crystal; symmetry; case; expt.; method; remark; result
tetragonal Al4Co2CuRu; #139; neutral point defect Cu_Ru, 32-site supercell, all Δμ = 0 relative to the elemental phases; -; DFT (LDA); doubtful: it includes the strain energy of another functional's geometry; formation enthalpy 0.93 eV
wolframite-type ScNbO4; P2/c; P substituting for O (next to 1 Nb and 2 Sc), 1 in 16; ScNbO4 (P2/c): optical gap = 4.8 eV (from a fit with excitons, not a Tauc plot, at room temperature, by diffuse reflectance, on a powder); DFT (r2SCAN); doubtful; theoretical largest Eg near the Fermi energy 0.788 eV
Ta16V2N9; C2/m; close pair; -; DFT (r2SCAN); -; "near-Fermi-level density of states (DOS, window half-width ≈ 0.4 eV) 0.398 states/eV per atom; energy of the pair relative to the two isolated defects 0.002 eV"
rhombohedral Bi2Mg3 (0001); #167; thickness t = 14.3 Å; Bi2Mg3 (amorphous): band gap = 0.15 eV (film); hybrid DFT (HSE06); -; theoretical Eg 0.82 eV
orthorhombic K2HN3C3O3; #63; neutral point defect H_i, 24-site supercell, all Δμ = 0 relative to the elemental phases; -; SevenNet-0+D3(BJ) (machine-learned potential); doubtful; formation enthalpy 0.00 eV
TiV2NiSi2; R-3m; neutral Ti vacancy, 24-atom cell; -; DFT (r2SCAN); -; near-Fermi-level density of states (DOS, window half-width ≈ 0.4 eV) 0.990 states/eV per atom
tetragonal Ti4Zr (101); #87; thickness t = 10.5 Å; -; hybrid DFT (HSE06); -; workfunction 3.55 eV
monoclinic Al2Ga4P3As3; #6; point defect Pb_Al (next to 2 As and 2 P), 1 of 4 replaced; -; hybrid DFT (HSE06); doubtful: it includes the strain energy of another functional's geometry; ΔE_sub 2.66 eV
tetragonal AuCuRb2Cl6 (100); #139; thickness t = 10.5 Å; -; DFT (PBEsol); -; ionisation energy 5.88 eV
tetragonal GaZn2Ru4Ge; #123; neutral point defect V_Zn (site 1 of 2), 32-site supercell, all Δμ = 0 relative to the elemental phases; -; SevenNet-0 (machine-learned potential); -; formation enthalpy 1.71 eV
orthorhombic Ni4Ca2PAs3; #21; -; -; DFT (r2SCAN); -; "lattice parameter a 5.752 Å; unit-cell edge length b 5.776 Å; unit cell dimension c 9.472 Å"
zinc-blende AlAs; F-43m; (110) surface, 6.0 Å film; bulk AlAs (zincblende, F-43m): smallest direct gap = 3.1 eV (low temperature); DFT (r2SCAN); -; theoretical Eg (direct) 0.834 eV
tetragonal TaTiVO6; #102; neutral antisite vanadium on the titanium sublattice, 36-site supercell, all Δμ = 0 relative to the elemental phases; -; SCAN+rVV10; doubtful: it includes the strain energy of another functional's geometry; formation enthalpy 2.31 eV
orthorhombic Si4CGe3; #25; point defect P_Si (site 8 of 8), doped with 12.5% phosphorus; -; r2SCAN+SOC; -; near-Fermi-level density of states (DOS, window half-width ≈ 0.4 eV) 0.097 states/eV per atom
orthorhombic Al2GaP3 (110); #20; thickness t = 10.4 Å; -; hybrid DFT (HSE06); -; surface energy γ 1.64 J/m^2
hexagonal NbScC2; #194; -; -; PET-MAD-S 1.6 (machine-learned potential); without LO-TO splitting; highest phonon wavenumber at q = 0 (without LO–TO splitting) 626 cm-1